Calculated properties

Q: What does hybrid DFT (HSE06) give for monoclinic Br₃Cd₃Sb in Pm, monoclinic?
A: The calculated smallest direct gap is 1.310 eV and the harmonic mean of the directional hole effective masses is 0.276 mₑ.

Q: What does PET-OMat-S (machine-learned potential) give for tetragonal AlTa₂V₃ in P4/mmm, tetragonal (constrained to the V₃W₂Al lattice)?
A: The K0 is 204 GPa.

Task: estimate the DFT (LDA) result for rhombohedral MgN₂Sc₆Zn in R32, rhombohedral.
Answer: calculated energy band gap 0.00 eV

Q: What does CHGNet 0.3.0 (machine-learned potential) give for InGaAs2 in R-3m (+1.5% biaxial strain in the (11-20) plane)?
A: The strain energy is -7.243 meV per atom and the mean in-plane stress (negative in compression) is 0.130 GPa.

Task: estimate the DFT (r2SCAN) result for tetragonal MgS₂Sn₄Te₃ in I4/mmm, tetragonal.
Answer: ρ 5.534 g/cm³, average nearest-neighbor distance ⟨dNN⟩ 2.915 Å, unit-cell edge length a 4.322 Å, lattice constant c 30.39 Å and average distance from the Mg site to its 6 nearest neighbors 2.933 Å

Q: What does PET-OMat-S (machine-learned potential) give for orthorhombic B₂In₂N₃Sb in Imm2, orthorhombic?
A: The lowest ω_opt(Γ) (< 0 if imaginary) is 37.47 cm-1.

Task: estimate the TPSS result for trigonal Ge₂O₆Ti in P3̄1m, trigonal.
Answer: calculated smallest direct gap 2.524 eV

Q: What does DFT (PBEsol) give for RbCrSe2 in R-3m (spins parallel)?
A: The maximum site-projected spin moment is 2.998 μB.

Task: estimate the EAM (force field) result for tetragonal CoCuTi in I4mm, tetragonal (+0.8% equibiaxial strain in (001)) (remark: doubtful: it relaxed to a cell whose proportions differ from the given one's by over 8%).
Answer: average volume per atom 13.5 Å³ per atom

Q: What does PBEsol+SOC give for tetragonal MnPd₆Rh in P4/mmm, tetragonal (remark: doubtful)?
A: The magnetic moment is 0.00 μ_B/atom.

Task: estimate the DFT (LDA) result for monoclinic MgSSeZn in Pm, monoclinic.
Answer: calculated smallest direct gap 1.973 eV

Q: What does SOGGA give for Pb2ZrO2Se2 in I4/mmm (+1% uniaxial strain along [110])?
A: The average volume per atom is 19.8 Å³ per atom.

Task: estimate the N12 result for orthorhombic AlCN₄Zr₄ in Imm2, orthorhombic (remark: doubtful: it includes the strain energy of another functional's geometry).
Answer: enthalpy of formation -1.28 eV/atom

Q: What does r2SCAN+rVV10 give for Ni2CuSn in Fm-3m?
A: The average DOS within approximately ±0.2 eV of the Fermi level is 0.514 states/eV per atom and the average band velocity magnitude at EF is 6.529 10⁵ m/s.

Q: What does hybrid DFT (HSE06) give for tetragonal Cd₂HgMgS₄ in I4̄2m, tetragonal (uniaxial [100] strain of +1.6%)?
A: The lattice constant c is 11.64 Å, the ρ is 4.810 g/cm³, the average nearest-neighbor distance ⟨dNN⟩ is 2.492 Å, the minimum first-shell coordination distance d_min of Mg is 2.453 Å, the distance from magnesium to the furthest atom in its first coordination sphere is 2.453 Å and the average transverse strain is -0.654 %.

Task: estimate the DFT (r2SCAN) result for tetragonal AlNi₁₂Si₃ in P4/mmm, tetragonal (uniaxial [001] strain of +1.5%).
Answer: average DOS within approximately ±0.4 eV of the Fermi level 0.733 states/eV per atom, strain energy 1.483 meV per atom and axial stress under uniaxial loading (tensile positive) 3.161 GPa

Q: What does PET-OMat-S (machine-learned potential) give for tetragonal Fe₅Ta₄Ti in P4/mmm, tetragonal?
A: The average volume per atom is 14.1 Å³ per atom.

Q: What does MS-B86bl give for Ir3GaGe2 in P6/mmm?
A: The average DOS within approximately ±0.2 eV of the Fermi level is 0.456 states/eV per atom.

Task: estimate the DFT (r2SCAN) result for Y4Ag4Se3STe4 in Pm (+1.8% shear strain between [001] and [010]).
Answer: calculated smallest direct gap 1.972 eV

Task: estimate the DFT (LDA) result for rhombohedral AlAs₃Ga₄N₂ in R3m, rhombohedral (+2% equibiaxial strain in (0001)).
Answer: calculated energy band gap 0.00 eV

Task: estimate the DFT (PBEsol) result for Sr4Cd3Ga in Pmm2.
Answer: enthalpy of formation -0.30 eV/atom

Task: estimate the SCAN+rVV10 result for trigonal CrSSe in P3m1, trigonal.
Answer: average DOS within approximately ±0.2 eV of the Fermi level 0.482 states/eV per atom, average band velocity magnitude at EF 4.433 10⁵ m/s, spin polarization ratio near the Fermi energy 52.98 % and maximum site-projected spin moment 2.754 μB

Task: estimate the DFT (PBEsol) result for GaSiP in R3m.
Answer: c13 37.07 GPa, c33 193.0 GPa, c44 46.28 GPa, ν_VRH 0.236, theoretical Vickers hardness (Hv, empirical model) 8.352 GPa and polycrystalline longitudinal sound velocity 6.716 km/s

Task: estimate the DFT (PBEsol) result for cubic Au₅La in F4̄3m, cubic.
Answer: average volume per atom 19.7 Å³ per atom

Q: What does r2SCAN+D3(BJ) give for XeF3 in P21/c (remark: doubtful)?
A: The harmonic mean of the directional hole effective masses is 5.977 mₑ.

Task: estimate the DFT (r2SCAN) result for orthorhombic B₂Co₃Fe in Fmm2, orthorhombic.
Answer: magnetic moment 1.09 μ_B/atom

Task: estimate the DFT (PBEsol) result for rhombohedral O₁₂TaYb₆ in R3̄, rhombohedral.
Answer: average DOS within approximately ±0.4 eV of the Fermi level 0.500 states/eV per atom

Q: What does DFT (PBEsol) give for tetragonal Mo₅Sb₄ in I4/m, tetragonal?
A: The enthalpy of formation is 0.03 eV/atom.

Q: What does DFT (PBEsol) give for LiLuO2 in I41/amd (+1.5% biaxial strain in the (110) plane)?
A: The average volume per atom is 12.0 Å³ per atom.

Task: estimate the hybrid DFT (HSE06) result for CuCNS in P63mc (+1.12% shear strain between [0001] and [11-20]).
Answer: calculated energy band gap 3.49 eV
Experimentally, unstrained CuCNS (P63mc) has a band gap of 3.6 eV.

Q: What does MS2 give for orthorhombic GeHfO₈Ti₂ in Cmmm, orthorhombic (constrained to the HfSn₂GeO₈ lattice)?
A: The calculated energy band gap is 1.97 eV.

Q: What does rVV10 give for triclinic C₁₂H₁₀Cl₂CdN₂O₄ in P1̄, triclinic (remark: doubtful)?
A: The harmonic mean of the directional hole effective masses is 1.997 mₑ.